Computed values

GGA-PBEsol run on NbGe2Sb [R3m], on the lattice of VGe2Sb finished: average nearest-neighbor distance ⟨d_NN⟩ = 2.599 Å, avg. NN distance at the Nb site (7 neighbors) = 2.722 Å
GGA-PBE run on trigonal MgZn5O6 (magnesium zinc oxide) [P31m] finished: ΔH_f = -1.65 eV atom⁻¹
GGA-PBE run on PdCo2B [Pnma] finished: density of states within about 0.4 eV of the Fermi energy = 0.949 states/eV per atom, spin polarisation in the vicinity of the Fermi level = -57.67 %, highest spin moment of any atom = 1.253 μB
r²SCAN run on hexagonal InAlSe3 (indium aluminum selenide) [P63/mmc] (remark: doubtful: it includes the strain energy of another functional's geometry) finished: ΔH_f = -0.72 eV atom⁻¹
DFT-LDA run on NaAg2NbS4 [I-42m] finished: mass per unit volume = 4.188 g cm⁻³, average nearest-neighbor distance ⟨d_NN⟩ = 2.375 Å, unit cell dimension a = 5.962 Å, length of lattice vector c = 10.26 Å, avg. NN distance at the Nb site (4 neighbors) = 2.275 Å
GGA-PBEsol run on In4GaAlP6 [Cm], -3% uniaxial strain along [100] finished: atomic volume = 23.3 Å³/atom
MACE-MPA-0 (machine-learned potential) run on rhombohedral Mn2Co4GaSi (manganese cobalt gallium silicide) [R-3m] finished: Voigt–Reuss–Hill shear modulus = 101.1 GPa, aggregate Young's modulus Y (VRH) = 256.8 GPa, second-order elastic constant C11 = 353.9 GPa, second-order elastic constant C12 = 115.7 GPa, second-order elastic constant C13 = 86.10 GPa, second-order elastic constant C33 = 389.7 GPa
GGA-PBE run on orthorhombic KNaNiF4 (potassium sodium nickel fluoride) [Fmm2] finished: unit cell dimension a = 5.675 Å, lattice constant b = 5.676 Å, length of lattice vector c = 12.60 Å, mass per unit volume = 3.221 g cm⁻³, average nearest-neighbor distance ⟨d_NN⟩ = 2.137 Å
GGA-PBEsol run on tetragonal AgInI2 (silver indium iodide) [I4/mcm], +2% biaxial strain in (110), no Poisson relaxation (remark: without LO-TO splitting) finished: ω_max(Γ) = 134 cm^-1
GGA-PBEsol run on monoclinic CrMnO4 (chromium manganese oxide) [P21/m], under uniaxial strain of +1.6% in the [001] direction, other dimensions fixed finished: net spin moment = 0.83 Bohr magnetons per atom; vs experimental value: unstrained Mn0.5Cr0.5O2 (alloy, orthorhombically distorted rutile, CaCl2 type, Pnnm): saturation moment per atom 0.107 μB
GFN1-xTB (tight binding) run on orthorhombic ordered Si0.5Ge0.5C7 [Imm2], +1.5% biaxial strain in (100), no Poisson relaxation finished: strain energy = 9.198 meV atom⁻¹, direction-averaged in-plane stress σ_ip (positive for tension) = 13.32 GPa
optB88-vdW run on cubic In-Bi compound InBi [F-43m] (remark: doubtful) finished: density of states within about 0.2 eV of the Fermi energy = 0.122 states/eV per atom
PET-OMat-S (machine-learned potential) run on antifluorite K2OsBr6, +1% [001] uniaxial strain finished: atomic volume = 32.7 Å³/atom; vs experimental value: unstrained K2OsBr6 (Fm-3m): volume 30.35 Å³/atom (diffraction)
GGA-PBE run on MgNiO2 [R-3m] finished: highest spin moment of any atom = 1.548 μB
PET-OMAD-S (machine-learned potential) run on trigonal Sn2ZnS3 (tin zinc sulfide) [P-3m1] finished: second-order elastic constant C44 = 32.37 GPa, Hill-averaged Poisson ratio = 0.342, longitudinal wave speed c_L in a polycrystal = 4.333 km/s, S-wave velocity of the polycrystalline material = 2.123 km/s, elastic-constant Debye temperature T_D = 258.5 K
GGA-PBEsol run on tetragonal ScSi2TaO8 [I-4m2], +1.5% biaxial strain in (110), no Poisson relaxation (remark: doubtful) finished: m_e* = 1.57 m_0
MACE-MPA-0 (machine-learned potential) run on rhombohedral KLaTe2 (potassium lanthanum telluride) [R-3m], +1% [1-100] uniaxial strain finished: strain energy = 0.556 meV atom⁻¹, uniaxial stress (tension positive) = 0.451 GPa
SevenNet-l3i5 (machine-learned potential) run on InGaNSb [R3m], +0.8% biaxial strain in the (10-10) plane finished: strain energy = 0.636 meV atom⁻¹, direction-averaged in-plane stress σ_ip (positive for tension) = 0.552 GPa
GGA-PBEsol run on W2CoB2 [Immm], -1% uniaxial strain along [100] finished: distance from B to its farthest first-shell neighbor = 2.056 Å, strain averaged over the two transverse directions = 0.313 %
GGA-PBEsol run on trigonal Cu2GaAlO4 (copper gallium aluminum oxide) [P-3m1], +3.6% biaxial strain in (10-10), no Poisson relaxation finished: average nearest-neighbor distance ⟨d_NN⟩ = 1.927 Å, shortest Ga–neighbor distance in the first coordination shell = 1.990 Å, distance from Ga to its farthest first-shell neighbor = 2.027 Å
PET-MAD-S 1.6 (machine-learned potential) run on tetragonal CaMgH4 (calcium magnesium hydride) [P4/mmm] finished: ΔH_f = -0.36 eV atom⁻¹
GGA-PBEsol run on rhombohedral InGaPAs [R3m], -0.75% [0001] uniaxial strain (remark: without LO-TO splitting) finished: ω_max(Γ) = 318 cm^-1
EAM (force field) run on TaCuAl [Amm2], at 6 GPa finished: atomic volume = 14.5 Å³/atom
SevenNet-0 (machine-learned potential) run on orthorhombic CaCdS2O8 [Amm2], under uniaxial strain of +2.4% in the [100] direction, other dimensions fixed finished: strain energy = 2.875 meV atom⁻¹, uniaxial stress (tension positive) = 2.776 GPa